First-principles data

[r²SCAN+D3(BJ)] Hf2Zr2NbS10 (space group P3m1, #156), biaxial ε∥ = -0.5%, (0001) plane: volume = 21.6 Å³/atom
[GFN1-xTB (tight binding)] Bi6Se4S2Te3 (space group C2/m, #12): volume = 26.5 Å³/atom
[r²SCAN+D3(BJ)] 1T-TiTe2, +1% [11-20] uniaxial strain: volume = 27.1 Å³/atom; vs measured: unstrained TiTe2 (P-3m1): volume = 26.76 Å³/atom (diffraction)
[MACE-MPA-0+D3(BJ) (machine-learned potential)] Ga7AlSe5S3 (space group P3m1): volume = 23.6 Å³/atom